Relaxed structures from a DFT study of Sb on La's site in LaAlO3 (R-3c)

They can include metastable forms and reference structures, such as a clean host or a free molecule. Learned potentials proposed many of the starting structures, and made any amorphous part.

A periodic cell (Al16La15O48Sb), relaxed in r2SCAN with forces of up to 0.14 eV/Å left:
80
Lattice="-5.3688 3.0997 8.7405 -5.3688 -3.0997 -8.7405 0 -6.1993 8.7405" pbc="T T T"
Al -5.368 -3.1 -8.706
Sb -5.373 -3.13 -4.988
O -5.165 -4.562 -3.388
O -6.741 -2.542 -3.378
O -4.201 -2.189 -3.386
Al -5.367 -3.099 -2.112
La -5.362 -6.239 -1.063
O -6.617 -4.052 -1.124
O -3.92 -3.712 -1.127
La -8.09 -1.539 -1.065
O -5.561 -1.549 -1.117
La -2.648 -1.525 -1.066
Al -5.368 0.002 0.004
O -5.232 -7.684 0.993
O -9.417 -0.917 1.012
O -1.463 -0.678 1.002
O -6.809 -5.548 1.126
O -4.13 -5.257 1.068
O -7.866 -3.087 1.062
La -5.372 -3.106 1.113
O -2.519 -3.117 1.121
O -4.116 -0.944 1.075
O -6.773 -0.624 1.124
Al -5.36 -6.23 2.187
Al -8.08 -1.544 2.188
Al -2.662 -1.53 2.188
O -3.891 -6.802 3.23
O -9.31 -2.525 3.243
O -2.895 0.019 3.247
O -6.599 -7.112 3.312
O -5.503 -4.655 3.287
La -2.697 -4.656 3.256
La -8.042 -4.648 3.258
O -3.95 -2.451 3.284
O -6.638 -2.211 3.276
O -1.268 -2.145 3.316
O -8.226 -0.039 3.323
La -5.365 -0.005 3.258
Al -5.367 -3.103 4.371
O -2.547 -6.2 5.446
O -7.879 -6.227 5.482
La -5.373 -6.143 5.46
O -9.472 -3.994 5.457
O -4.093 -3.982 5.475
O -6.775 -3.761 5.468
O -1.405 -3.703 5.486
La -7.992 -1.579 5.467
La -2.743 -1.592 5.466
O -5.245 -1.545 5.459
O -6.825 0.643 5.493
O -4.092 0.902 5.455
Al -8.054 -4.652 6.561
Al -2.684 -4.653 6.56
Al -5.368 -0.001 6.561
O -9.332 -5.553 7.622
O -3.955 -5.579 7.632
O -1.265 -5.316 7.615
O -8.214 -3.094 7.639
O -3.934 -0.65 7.628
O -5.501 1.547 7.632
O -6.639 -5.285 7.666
La -5.365 -3.1 7.699
O -2.84 -3.121 7.677
O -6.619 -0.916 7.668
Al -8.05 -1.553 8.744
Al -2.687 -1.554 8.744
O -5.168 -4.647 9.832
O -6.813 -2.496 9.842
O -4.126 -2.149 9.84
La -8.11 -4.683 9.864
La -2.633 -4.683 9.867
La -5.364 0.056 9.861
Al -5.369 -3.102 10.923
O -6.604 -4.051 12.023
O -3.932 -3.702 12.021
O -5.571 -1.561 12.027
Al -8.047 -4.644 13.082
Al -2.693 -4.647 13.084
Al -5.366 -0.017 13.085
La -5.371 -3.108 14.202

A periodic cell (Al16La15O48Sb, charge +1, atomic moments summing to 0.8 μB), relaxed in r2SCAN with forces of up to 0.13 eV/Å left:
80
Lattice="-5.3688 3.0997 8.7405 -5.3688 -3.0997 -8.7405 0 -6.1993 8.7405" pbc="T T T"
Sb -5.978 -3.105 -5.463
Al -2.71 -1.573 -4.388
O -6.629 -2.553 -3.512
O -5.096 -4.713 -3.19
O -3.957 -2.202 -3.128
Al -5.313 -3.131 -2.193
O -6.721 -3.972 -1.194
La -5.336 -6.198 -1.093
O -5.585 -1.552 -1.142
La -2.684 -1.564 -1.134
La -8.052 -1.54 -1.06
O -4.02 -3.735 -0.956
Al -8.046 -4.647 0.002
O -9.324 -0.893 0.938
O -5.094 -7.68 0.995
O -6.708 -5.544 1.029
O -3.983 -0.883 0.985
O -7.858 -3.102 1.084
La -5.392 -3.113 1.082
O -2.393 -3.06 1.119
O -4.005 -5.253 1.19
O -6.666 -0.685 1.18
O -1.254 -0.544 1.329
Al -5.313 -6.217 2.157
Al -2.744 -1.586 2.16
Al -8.079 -1.531 2.196
O -6.635 -7.278 3.13
O -9.346 -2.505 3.195
O -3.999 -2.458 3.197
O -5.588 -4.699 3.295
La -2.683 -4.698 3.273
La -8.052 -4.606 3.273
O -6.686 -2.224 3.344
O -8.178 -0.004 3.276
La -5.42 -0.001 3.276
O -2.793 -0.006 3.277
O -3.972 -6.797 3.354
O -1.266 -2.026 3.424
Al -10.683 -3.086 4.394
Al -5.369 -3.117 4.373
O -7.766 -6.237 5.429
O -9.375 -4.044 5.361
O -4.016 -3.986 5.379
La -8.05 -1.528 5.423
O -6.67 0.682 5.371
La -5.306 -6.207 5.455
O -2.486 -6.197 5.462
O -1.337 -3.756 5.526
La -2.731 -1.617 5.545
O -5.172 -1.546 5.451
O -6.701 -3.759 5.55
O -3.985 0.882 5.564
Al -8.036 -4.66 6.546
Al -2.678 -4.659 6.548
Al -5.371 -0.002 6.565
O -9.393 -5.57 7.503
O -4.032 -5.533 7.558
O -8.247 -3.104 7.647
La -5.42 -3.103 7.644
O -2.87 -3.104 7.647
O -6.72 -0.89 7.551
O -6.722 -5.319 7.738
O -1.353 -5.336 7.746
O -4.031 -0.677 7.727
O -5.586 1.542 7.695
Al -10.682 -6.17 8.744
Al -5.37 -6.203 8.723
Al -8.036 -1.544 8.743
La -2.729 -4.592 9.744
O -6.7 -2.441 9.741
O -5.171 -4.654 9.833
La -5.302 0.001 9.832
La -8.048 -4.681 9.862
O -4.015 -2.216 9.912
Al -5.369 -3.089 10.916
O -6.686 -3.985 11.942
O -5.589 -1.511 11.999
O -3.997 -3.751 12.089
Al -2.743 -4.618 13.131
La -5.39 -3.096 14.203

A periodic cell (Al16La15O48Sb, charge +2), relaxed in HSE06:
80
Lattice="-5.3688 3.0997 8.7405 -5.3688 -3.0997 -8.7405 0 -6.1993 8.7405" pbc="T T T"
Sb -5.366 -3.102 -4.826
O -5.04 -4.53 -3.358
O -6.77 -2.661 -3.353
O -4.288 -2.098 -3.359
Al -5.367 -3.102 -2.015
La -5.347 -6.248 -1.074
O -6.578 -4.106 -1.069
O -3.895 -3.646 -1.069
O -5.633 -1.56 -1.062
La -8.106 -1.548 -1.074
La -2.651 -1.508 -1.072
Al -8.042 -4.675 0.021
Al -2.671 -4.632 0.02
Al -5.393 -0.002 0.021
O -5.123 -7.681 0.918
O -9.46 -1.014 0.926
O -1.518 -0.591 0.926
O -4.127 -5.209 1.073
O -7.822 -3.115 1.067
La -5.371 -3.101 1.145
O -4.156 -0.968 1.075
O -6.832 -5.662 1.215
O -2.415 -3.084 1.208
O -6.851 -0.553 1.216
Al -5.288 -6.266 2.15
Al -8.15 -1.587 2.152
Al -2.665 -1.45 2.151
O -3.833 -6.736 3.209
La -2.699 -4.656 3.249
O -9.287 -2.615 3.211
O -2.986 0.036 3.224
O -6.3 -7.603 3.292
O -5.56 -4.713 3.318
La -8.044 -4.636 3.252
O -3.881 -2.472 3.312
O -6.664 -2.136 3.313
O -1.006 -1.659 3.295
O -8.795 -0.048 3.296
La -5.36 -0.011 3.254
Al -2.715 -7.684 4.35
Al -10.665 -3.109 4.35
Al -5.368 -3.103 4.382
Al -2.727 1.488 4.353
O -7.777 -6.26 5.374
O -2.514 -6.189 5.449
O -1.423 -3.601 5.381
O -6.903 0.569 5.382
La -5.366 -6.08 5.517
O -9.474 -4.025 5.455
O -4.096 -3.984 5.483
O -6.77 -3.76 5.484
La -7.951 -1.617 5.516
O -5.237 -1.551 5.473
La -2.79 -1.61 5.514
O -4.113 0.918 5.461
Al -8.045 -4.671 6.543
Al -2.674 -4.635 6.543
Al -5.39 -0.002 6.544
O -9.304 -5.621 7.546
O -1.224 -5.252 7.547
O -3.947 -5.59 7.634
O -8.233 -3.097 7.638
O -3.932 -0.635 7.636
O -5.581 1.554 7.558
O -6.638 -5.291 7.659
La -5.368 -3.103 7.706
O -2.844 -3.114 7.665
O -6.628 -0.919 7.654
La -2.681 -4.676 9.799
La -8.076 -4.648 9.796
O -5.163 -4.643 9.815
O -6.808 -2.504 9.82
O -4.13 -2.15 9.824
La -5.351 0.013 9.796
Al -5.369 -3.102 10.905
O -6.622 -4.116 11.99
O -3.868 -3.687 11.991
O -5.618 -1.518 11.998
La -5.368 -3.106 14.199
Al -5.368 -3.1 17.467

A periodic cell (Al16La15O48Sb, charge +1, net moment 1 μB), relaxed in HSE06 with forces of up to 0.10 eV/Å left:
80
Lattice="-5.3688 3.0997 8.7405 -5.3688 -3.0997 -8.7405 0 -6.1993 8.7405" pbc="T T T"
Al -5.368 -3.1 -8.723
Sb -5.368 -3.105 -4.921
O -5.083 -4.539 -3.385
O -6.759 -2.618 -3.376
O -4.26 -2.129 -3.386
Al -5.368 -3.101 -2.068
La -5.357 -6.254 -1.065
O -6.589 -4.095 -1.103
O -3.899 -3.665 -1.104
O -5.615 -1.557 -1.093
La -8.104 -1.539 -1.062
La -2.642 -1.514 -1.062
Al -8.05 -4.664 0.015
Al -2.675 -4.644 0.014
Al -5.379 0.001 0.015
O -5.175 -7.68 0.96
O -9.436 -0.966 0.974
O -1.493 -0.633 0.97
O -4.14 -5.22 1.073
O -7.827 -3.095 1.064
La -5.371 -3.1 1.13
O -4.139 -0.971 1.075
O -6.833 -5.612 1.17
O -2.452 -3.106 1.159
O -6.81 -0.571 1.171
Al -5.333 -6.245 2.175
Al -8.108 -1.558 2.177
Al -2.661 -1.499 2.175
O -3.856 -6.768 3.213
O -9.297 -2.58 3.221
O -2.949 0.029 3.233
O -6.461 -7.337 3.319
O -5.553 -4.686 3.307
La -2.704 -4.666 3.254
La -8.05 -4.632 3.256
O -3.906 -2.484 3.297
O -6.64 -2.158 3.295
O -1.154 -1.93 3.321
O -8.483 -0.046 3.329
La -5.351 -0.01 3.257
Al -2.693 -7.723 4.346
Al -10.709 -3.109 4.347
Al -2.704 1.528 4.349
Al -5.368 -3.102 4.376
O -7.82 -6.235 5.437
O -2.513 -6.199 5.448
O -1.423 -3.646 5.446
O -6.863 0.598 5.449
La -5.373 -6.109 5.496
O -9.486 -4.018 5.458
O -4.102 -3.996 5.48
O -6.78 -3.746 5.478
La -7.97 -1.595 5.496
La -2.764 -1.602 5.492
O -5.224 -1.545 5.464
O -4.105 0.931 5.463
Al -8.051 -4.659 6.556
Al -2.68 -4.646 6.555
Al -5.376 -0.001 6.555
O -9.314 -5.594 7.592
O -3.945 -5.601 7.634
O -1.244 -5.278 7.591
O -8.241 -3.095 7.643
O -3.922 -0.629 7.634
O -5.549 1.547 7.607
O -6.629 -5.27 7.666
La -5.366 -3.103 7.704
O -2.864 -3.119 7.676
O -6.613 -0.937 7.663
La -8.098 -4.667 9.829
La -2.653 -4.685 9.833
O -5.14 -4.641 9.824
O -6.82 -2.522 9.833
O -4.142 -2.128 9.835
La -5.353 0.042 9.83
Al -5.369 -3.101 10.918
O -6.603 -4.102 12.008
O -3.89 -3.678 12.008
O -5.617 -1.541 12.017
La -5.37 -3.103 14.21

A periodic cell (Al16La15O48Sb), relaxed in HSE06:
80
Lattice="-5.3688 3.0997 8.7405 -5.3688 -3.0997 -8.7405 0 -6.1993 8.7405" pbc="T T T"
Sb -5.89 -3.115 -5.477
O -6.682 -2.53 -3.449
O -5.112 -4.718 -3.184
O -3.97 -2.197 -3.149
Al -5.331 -3.123 -2.204
O -6.707 -3.996 -1.179
La -5.353 -6.197 -1.093
La -2.68 -1.562 -1.121
La -8.049 -1.543 -1.071
O -5.588 -1.55 -1.139
O -4.009 -3.717 -0.972
Al -8.05 -4.648 0
Al -5.365 -0.006 -0.017
O -5.108 -7.673 0.986
O -6.724 -5.548 1.029
O -9.343 -0.892 0.97
O -4.011 -0.913 0.999
O -7.857 -3.098 1.078
La -5.389 -3.11 1.083
O -2.385 -3.072 1.097
O -6.68 -0.68 1.147
O -4.028 -5.232 1.192
O -1.308 -0.553 1.276
Al -5.331 -6.222 2.168
Al -2.721 -1.587 2.161
Al -8.062 -1.527 2.199
O -6.666 -7.233 3.141
O -9.328 -2.5 3.212
O -3.991 -2.488 3.187
O -3.954 -6.806 3.332
O -5.591 -4.709 3.312
La -2.682 -4.687 3.274
La -8.046 -4.62 3.278
O -6.662 -2.242 3.319
O -8.038 -0.008 3.283
La -5.433 -0.001 3.277
O -2.795 -0.011 3.284
O -1.293 -2.075 3.401
Al -8.062 1.523 4.35
Al -10.701 -3.081 4.384
Al -5.365 -3.117 4.368
O -7.758 -6.212 5.434
La -5.305 -6.23 5.441
O -9.4 -4.057 5.367
O -4.037 -3.997 5.391
La -8.063 -1.518 5.412
O -5.146 -1.53 5.43
O -6.681 0.689 5.41
O -2.481 -6.191 5.456
O -1.355 -3.743 5.526
La -2.705 -1.597 5.513
O -6.724 -3.714 5.552
O -4.01 0.923 5.562
Al -8.043 -4.655 6.549
Al -2.682 -4.657 6.549
Al -5.366 0.002 6.564
O -9.38 -5.599 7.514
O -6.705 -0.93 7.542
O -4.015 -5.559 7.565
La -5.419 -3.103 7.644
O -6.702 -5.287 7.736
O -1.335 -5.318 7.724
O -8.285 -3.111 7.655
O -2.893 -3.109 7.652
O -4.016 -0.661 7.717
O -5.591 1.529 7.71
Al -8.043 -1.549 8.74
Al -10.699 -6.179 8.751
O -6.721 -2.471 9.745
O -5.147 -4.658 9.84
La -2.706 -4.609 9.772
La -5.303 0.016 9.842
La -8.061 -4.69 9.87
O -4.032 -2.198 9.909
Al -5.365 -3.089 10.921
O -6.664 -3.974 11.958
O -5.591 -1.509 11.994
O -3.992 -3.733 12.095
Al -2.716 -4.619 13.13
La -5.386 -3.102 14.202

A periodic cell (Al16La15O48Sb, charge +2), relaxed in DD-RSH-CAM:
80
Lattice="-5.3688 3.0997 8.7405 -5.3688 -3.0997 -8.7405 0 -6.1993 8.7405" pbc="T T T"
Sb -5.368 -3.102 -4.806
O -5.039 -4.525 -3.36
O -6.769 -2.667 -3.356
O -4.292 -2.099 -3.363
Al -5.368 -3.102 -2.011
La -5.347 -6.252 -1.074
O -6.578 -4.101 -1.067
O -3.9 -3.647 -1.067
O -5.627 -1.563 -1.06
La -8.104 -1.544 -1.073
La -2.646 -1.508 -1.071
Al -8.042 -4.675 0.02
Al -2.672 -4.632 0.019
Al -5.392 -0.002 0.02
O -5.124 -7.68 0.913
O -9.458 -1.014 0.919
O -1.519 -0.593 0.919
O -4.123 -5.213 1.071
O -7.826 -3.117 1.067
La -5.37 -3.104 1.146
O -4.157 -0.963 1.074
O -6.824 -5.662 1.218
O -2.419 -3.077 1.212
O -6.853 -0.561 1.219
Al -5.28 -6.271 2.148
Al -2.664 -1.441 2.149
Al -8.158 -1.591 2.151
O -3.828 -6.737 3.204
La -2.702 -4.656 3.245
La -8.045 -4.634 3.247
O -9.289 -2.617 3.207
O -2.988 0.041 3.217
O -6.284 -7.616 3.298
O -5.554 -4.711 3.32
O -3.885 -2.466 3.314
O -6.666 -2.142 3.314
O -1.002 -1.639 3.3
O -8.816 -0.054 3.301
La -5.359 -0.01 3.251
Al -2.717 -7.675 4.35
Al -10.656 -3.111 4.35
Al -5.367 -3.103 4.388
Al -2.732 1.481 4.352
O -7.784 -6.268 5.371
O -2.52 -6.186 5.448
O -1.414 -3.6 5.376
O -6.908 0.576 5.378
La -5.366 -6.083 5.515
O -9.469 -4.024 5.453
O -4.091 -3.981 5.485
O -6.768 -3.768 5.483
La -7.951 -1.618 5.515
O -5.245 -1.55 5.475
La -2.791 -1.61 5.511
O -4.114 0.913 5.459
Al -8.045 -4.67 6.546
Al -2.675 -4.636 6.546
Al -5.389 -0.003 6.546
O -9.304 -5.616 7.544
O -1.227 -5.254 7.545
O -3.948 -5.585 7.635
O -8.227 -3.097 7.638
O -3.934 -0.637 7.636
O -5.574 1.553 7.554
O -6.64 -5.296 7.658
La -5.366 -3.102 7.706
O -2.835 -3.111 7.663
O -6.632 -0.913 7.655
La -2.68 -4.676 9.804
La -8.075 -4.649 9.8
O -5.171 -4.644 9.815
O -6.805 -2.497 9.819
O -4.127 -2.157 9.822
La -5.352 0.013 9.801
Al -5.369 -3.102 10.903
O -6.624 -4.111 11.993
O -3.871 -3.689 11.994
O -5.614 -1.518 11.998
La -5.371 -3.106 14.204
Al -5.368 -3.1 17.467

A periodic cell (Al16La15O48Sb, charge +1, net moment 1 μB), relaxed in DD-RSH-CAM:
80
Lattice="-5.3688 3.0997 8.7405 -5.3688 -3.0997 -8.7405 0 -6.1993 8.7405" pbc="T T T"
Al -5.368 -3.1 -8.726
Sb -5.368 -3.102 -4.888
O -5.079 -4.533 -3.388
O -6.758 -2.628 -3.381
O -4.267 -2.128 -3.39
Al -5.368 -3.102 -2.057
La -5.354 -6.254 -1.066
O -6.589 -4.089 -1.099
O -3.903 -3.665 -1.101
O -5.609 -1.56 -1.091
La -8.105 -1.536 -1.063
La -2.639 -1.508 -1.062
Al -2.675 -4.644 0.015
Al -5.379 0.001 0.015
O -5.18 -7.681 0.957
O -9.435 -0.965 0.97
O -1.491 -0.638 0.966
O -4.134 -5.226 1.072
O -7.835 -3.098 1.065
La -5.372 -3.104 1.136
O -4.14 -0.966 1.076
O -6.831 -5.61 1.174
O -2.459 -3.106 1.164
O -6.807 -0.579 1.173
Al -5.329 -6.248 2.175
Al -8.112 -1.56 2.178
Al -2.661 -1.494 2.176
O -3.851 -6.765 3.207
La -2.703 -4.662 3.249
O -9.298 -2.584 3.215
O -2.952 0.033 3.225
O -6.46 -7.331 3.325
O -5.543 -4.685 3.31
La -8.047 -4.629 3.254
O -3.911 -2.476 3.302
O -6.641 -2.164 3.299
O -1.158 -1.927 3.328
O -8.478 -0.049 3.334
La -5.351 -0.008 3.254
Al -2.693 -7.719 4.342
Al -10.704 -3.111 4.344
Al -2.708 1.525 4.345
Al -5.367 -3.103 4.381
O -7.827 -6.239 5.435
O -2.526 -6.197 5.443
O -1.417 -3.651 5.442
O -6.863 0.603 5.447
La -5.38 -6.109 5.496
O -9.479 -4.012 5.454
O -4.099 -3.992 5.481
O -6.777 -3.753 5.478
La -7.968 -1.594 5.496
La -2.765 -1.61 5.493
O -5.231 -1.546 5.465
O -4.101 0.918 5.457
Al -8.051 -4.659 6.556
Al -2.681 -4.647 6.556
Al -5.375 -0.002 6.556
O -9.316 -5.586 7.587
O -3.949 -5.594 7.634
O -1.246 -5.281 7.585
O -8.233 -3.094 7.641
O -3.925 -0.633 7.634
O -5.541 1.546 7.601
O -6.632 -5.278 7.664
La -5.364 -3.1 7.712
O -2.851 -3.116 7.673
O -6.62 -0.927 7.661
Al -2.681 -1.565 8.755
La -8.096 -4.672 9.831
La -2.655 -4.683 9.834
O -5.15 -4.642 9.825
O -6.818 -2.516 9.833
O -4.136 -2.136 9.834
La -5.36 0.036 9.832
Al -5.369 -3.101 10.914
O -6.605 -4.097 12.007
O -3.891 -3.679 12.006
O -5.611 -1.539 12.014
La -5.371 -3.106 14.208

A periodic cell (Al16La15O48Sb), relaxed in DD-RSH-CAM with forces of up to 0.12 eV/Å left:
80
Lattice="-5.3688 3.0997 8.7405 -5.3688 -3.0997 -8.7405 0 -6.1993 8.7405" pbc="T T T"
Sb -5.931 -3.113 -5.477
O -6.683 -2.525 -3.441
O -5.114 -4.723 -3.176
O -3.96 -2.208 -3.149
Al -5.329 -3.126 -2.204
O -6.712 -3.989 -1.178
La -5.344 -6.193 -1.094
La -2.678 -1.56 -1.123
La -8.047 -1.541 -1.072
O -5.579 -1.55 -1.142
O -4.01 -3.723 -0.97
Al -8.051 -4.646 0.001
Al -5.366 -0.007 -0.017
O -5.111 -7.668 0.979
O -6.723 -5.543 1.028
O -9.333 -0.886 0.968
O -4.01 -0.907 1.005
O -7.867 -3.1 1.079
La -5.397 -3.116 1.081
O -2.394 -3.072 1.1
O -6.673 -0.691 1.144
O -4.02 -5.241 1.189
O -1.307 -0.562 1.269
Al -5.327 -6.224 2.165
Al -2.726 -1.594 2.157
Al -8.062 -1.528 2.2
O -6.676 -7.217 3.14
O -9.327 -2.494 3.214
O -3.997 -2.473 3.187
O -3.95 -6.809 3.33
O -5.584 -4.71 3.31
La -2.681 -4.688 3.273
La -8.044 -4.611 3.281
O -6.663 -2.249 3.32
O -8.019 -0.006 3.28
La -5.443 0.002 3.282
O -2.767 -0.009 3.282
O -1.299 -2.084 3.403
Al -8.061 1.523 4.35
Al -10.697 -3.08 4.387
Al -5.366 -3.118 4.367
O -7.764 -6.213 5.435
La -5.305 -6.237 5.437
O -9.394 -4.053 5.368
O -4.033 -3.992 5.389
La -8.064 -1.521 5.411
O -5.155 -1.534 5.434
O -6.677 0.696 5.413
O -2.492 -6.191 5.457
O -1.351 -3.753 5.527
La -2.709 -1.6 5.518
O -6.715 -3.727 5.553
O -4.006 0.913 5.556
Al -8.042 -4.655 6.549
Al -2.683 -4.659 6.547
Al -5.367 0.002 6.564
O -9.383 -5.587 7.514
O -6.71 -0.919 7.544
O -4.022 -5.549 7.564
La -5.419 -3.096 7.646
O -6.704 -5.292 7.734
O -1.339 -5.321 7.724
O -8.267 -3.109 7.653
O -2.886 -3.109 7.651
O -4.02 -0.664 7.717
O -5.583 1.532 7.71
Al -8.041 -1.549 8.74
Al -10.696 -6.175 8.751
O -6.717 -2.465 9.746
O -5.157 -4.658 9.84
La -2.71 -4.612 9.767
La -5.306 0.011 9.841
La -8.065 -4.691 9.869
O -4.024 -2.208 9.912
Al -5.366 -3.088 10.922
O -6.668 -3.962 11.957
O -5.584 -1.506 11.994
O -3.995 -3.742 12.096
Al -2.72 -4.611 13.135
La -5.391 -3.103 14.203

A periodic cell (Al16La15O48Sb, charge +1, atomic moments summing to 0.9 μB), relaxed in r2SCAN:
80
Lattice="-5.3688 3.0997 8.7405 -5.3688 -3.0997 -8.7405 0 -6.1993 8.7405" pbc="T T T"
Sb -5.371 -3.102 -5.987
O -5.191 -4.708 -3.161
O -6.846 -2.444 -3.168
O -4.057 -2.143 -3.155
Al -5.37 -3.1 -2.204
La -5.36 -6.148 -1.119
O -6.631 -4.012 -1.051
La -8.022 -1.583 -1.12
La -2.733 -1.565 -1.118
O -3.959 -3.731 -1.038
O -5.535 -1.562 -1.042
Al -2.684 -4.644 -0.001
Al -5.378 -0.003 -0.001
O -6.781 -5.627 1.104
O -4.101 -5.296 1.105
O -7.901 -3.095 1.097
La -5.373 -3.103 1.086
O -2.469 -3.06 1.111
O -4.099 -0.909 1.097
O -6.847 -0.61 1.114
O -5.104 -7.848 1.2
O -9.61 -0.951 1.19
O -1.384 -0.496 1.198
Al -5.342 -6.192 2.209
Al -8.061 -1.578 2.206
Al -2.708 -1.532 2.208
O -6.556 -7.328 3.231
O -1.116 -2 3.238
O -8.448 0.036 3.236
O -3.938 -6.736 3.34
O -5.599 -4.664 3.283
La -2.69 -4.673 3.302
La -8.069 -4.636 3.298
O -9.246 -2.524 3.325
O -3.905 -2.518 3.281
O -6.614 -2.123 3.287
La -5.351 0.011 3.299
O -2.938 -0.039 3.33
Al -2.738 -7.741 4.38
Al -10.707 -3.058 4.38
Al -5.37 -3.1 4.379
Al -2.667 1.502 4.378
O -7.854 -6.185 5.391
O -1.454 -3.701 5.397
O -6.8 0.594 5.388
La -5.367 -6.247 5.464
O -2.472 -6.199 5.487
O -9.501 -4.054 5.482
O -4.133 -4.053 5.461
O -6.81 -3.694 5.467
O -5.163 -1.552 5.463
La -8.097 -1.538 5.462
La -2.656 -1.523 5.466
O -4.126 0.954 5.49
Al -8.048 -4.657 6.541
Al -2.685 -4.639 6.542
Al -5.383 -0.004 6.541
O -6.628 -5.294 7.629
La -5.371 -3.099 7.593
O -2.849 -3.092 7.63
O -6.648 -0.918 7.622
O -9.288 -5.617 7.654
O -3.938 -5.565 7.655
O -1.236 -5.227 7.663
O -8.224 -3.114 7.658
O -3.961 -0.628 7.661
O -5.596 1.546 7.657
Al -2.683 -1.556 8.74
La -7.978 -4.612 9.801
O -5.241 -4.647 9.82
La -2.761 -4.605 9.802
O -6.771 -2.438 9.815
O -4.089 -2.214 9.829
La -5.375 -0.09 9.804
Al -5.372 -3.1 10.918
O -6.656 -4.033 11.991
O -3.929 -3.742 12.001
O -5.547 -1.526 11.997
La -5.37 -3.102 14.168
Al -5.371 -3.099 17.372
